Computed values

Crystal & Space group & System & Functional & Remark & Result & expt. \\
\hline
Ga5P2As3 & Imm2 & - & MACE-MPA-0 (machine-learned potential) & - & elastic Debye temperature 340.2 K & - \\
InGaSeTe & - & atomically thin sheet & GGA-PBEsol & doubtful & ionization energy 4.88 eV & - \\
PbSnBi$_2$ & P3m1, #156 & - & SevenNet-l3i5 (machine-learned potential) & doubtful: it relaxed to a cell whose proportions differ from the given one's by over 8% & volume 44.0 Å³/atom & - \\
In$_2$AlSb$_3$ & I-4m2, #119 & (100) facet, 6.8 Å slab & SevenNet-0 (machine-learned potential) & - & surface energy 0.34 J/m2 & - \\
ordered Sn$_{0.25}$Si$_{0.75}$ & Cm, #8 & - & GGA-PBEsol & - & volume 23.3 Å³/atom & - \\
sphalerite-type ZnTe & - & (110) facet, 10.6 Å slab & DFT-LDA & - & electron affinity 3.61 eV & ZnTe (F-43m): electron affinity 3.5 eV (300 K) \\
CoNiSi4 & P4/mmm & (101) surface, 9.2 Å film & GGA-PBEsol & - & mean distance to the nearest neighbour 2.289 Å; distance between the film's outermost nuclei 7.617 Å; shortest distance between two atoms 2.263 Å & - \\
Be$_4$TeO$_7$ & F-43m, #216 & neutral V$_\text{Be}$ defect, 48 atoms/cell & GGA-PBE & - & theoretical widest gap near the Fermi level 1.232 eV; theoretical gap between filled and empty levels 0.000 eV & - \\
WS2 & P63/mmc & sheet, 3 layers & vdW-DF & - & theoretical band gap 1.25 eV & WS2 (2H monolayer, P63/mmc): optical gap 2.02 eV (monolayer, film, 80 K, photoluminescence) \\
PdNiSi$_4$ & R-3m, #166 & (11-20) facet, 3.9 Å slab & GGA-PBEsol & - & mean distance to the nearest neighbour 2.356 Å; distance between the film's outermost nuclei 2.249 Å; shortest distance between two atoms 2.286 Å & - \\
NbWS$_2$Se$_2$ & P3m1, #156 & neutral V$_\text{W}$ defect, 24 atoms/cell & PBE+D3(BJ) & - & mean outward shift of the defect site's first shell of neighbours 0.013 Å; largest shift of a host atom 0.139 Å & - \\
In$_2$AlGa$_5$N$_2$As$_6$ & Cm, #8 & - & PET-OMAD-S (machine-learned potential) & - & bulk modulus 75 GPa & - \\
PtPdSe$_2$S$_2$ & P-1, #2 & - & DFT-LDA & doubtful: it includes the strain energy of another functional's geometry & energy of formation -0.32 eV/atom & - \\
orthorhombic Co$_2$P & - & (001) facet, 9.8 Å slab & PBE+rVV10L & doubtful: it includes the strain energy of another functional's geometry & surface energy 2.35 J/m2 & - \\
Si$_3$CGe$_2$ & Imm2, #44 & - & MS2 & - & density of states within about 0.2 eV of the Fermi level 0.053 states/eV per atom & - \\
YSc$_5$In$_2$N$_8$ & R3m, #160 & S$_\text{N}$ defect (site 7 of 8), 1/24 substitution & optB88-vdW & doubtful: it includes the strain energy of another functional's geometry & substitution energy 0.97 eV & - \\
Al3Ge & P63/mmc & - & PBE+D3(BJ) & - & density of states within about 0.4 eV of the Fermi level 0.438 states/eV per atom & - \\
Cd3ZnTeSe3 & Amm2 & - & Stillinger-Weber (force field) & - & shear modulus (Hill average) 29.01 GPa; Young's modulus (Hill average) 73.97 GPa; highest zone-centre vibration of the computed cell 295.8 cm⁻¹; energy of mixing from Cd3ZnTe4 and Cd3ZnSe4 in the Amm2 structure -5.801 meV/atom; Poisson's ratio (Hill average) 0.275; longitudinal speed of sound in a polycrystal 4.046 km/s & - \\
TaNbC & P3m1, #156 & - & GGA-PBE & doubtful: it includes the strain energy of another functional's geometry & energy of formation -0.59 eV/atom & - \\
SnO$_2$ & P4$_2$/nmc, #137 & - & PBE0 & - & theoretical band gap 3.35 eV & SnO2 (phase not stated): band gap 3.6 eV (macroscopic bulk) \\
MnCoSb4 & P2/m & (110) surface, 11.4 Å film & GGA-PBEsol & - & mean distance to the nearest neighbour 2.495 Å; distance between the film's outermost nuclei 9.635 Å; shortest distance between two atoms 2.420 Å & - \\
Hf$_2$Ta$_3$ & C2/m, #12 & (100) facet, 13.8 Å slab & DFT-LDA & - & mean distance to the nearest neighbour 2.752 Å; distance between the film's outermost nuclei 12.03 Å; shortest distance between two atoms 2.681 Å & - \\
GeSiO4 & Cmmm & F substituting for O (next to 2 Ge and 1 Si), 1 in 16 & DFT-LDA & doubtful: it includes the strain energy of another functional's geometry & substitution energy 2.17 eV & - \\
PdAuSn$_8$ & C222, #21 & (010) facet, 5.9 Å slab & GGA-PBEsol & doubtful: it includes the strain energy of another functional's geometry & surface energy 0.33 J/m2 & - \\